Simulation summary

In experiments on Mn2P (P-62m), the volume is 12.26 Å³/atom (diffraction). Within DFT-r2SCAN, Fe2P-type dimanganese phosphide is found to have a cell volume per atom of 12.4 Å³ per atom.
monoclinic RbAg2SbTe3 (space group Cm, No. 8) was studied in r2SCAN+rVV10, where its net magnetic moment μ equals 0.00 μB per atom.
monoclinic Sr2Cr(BO3)2 (space group C2/m, No. 12) was studied in r2SCAN+rVV10, where its cell volume per atom equals 11.5 Å³ per atom.
orthorhombic chromium sulfide chloride (space group Pnma, No. 62) was studied in DFT-PBE, where its net magnetic moment μ equals 0.00 μB per atom.